First-principles data

Formula	Space group	Case	Theory	Remark	Result	experiment
orthorhombic perovskite lanthanum gallate	-	-	DFT (PBEsol)	-	unit-cell edge length a 5.497 Å; lattice parameter b 7.766 Å; cell parameter along the c axis 5.500 Å; crystallographic density Dx 7.259 g/cm^3; mean nearest-neighbour distance 2.063 Å; shortest La nearest-neighbour distance 2.394 Å	a = 5.492 Å (295 K, diffraction, on the paper's own axes), density 7.208 g/cm³ (perovskite, from unit-cell volume)
AlIn2PTe3	Cm, No. 8	-	PBEsol+D3(BJ)	doubtful: it includes the strain energy of another functional's geometry	ΔHf -0.20 eV per atom	-
C3Nb3TiW2	R3, No. 146	-	MACE-MPA-0 (machine-learned potential)	without LO-TO splitting	highest Γ-point phonon frequency 583 1/cm	-
La3LuO6	P3m1, No. 156	uniaxially strained by +2.4% along [0001]	DFT (PBEsol)	-	calculated minimum direct energy gap 3.874 eV	-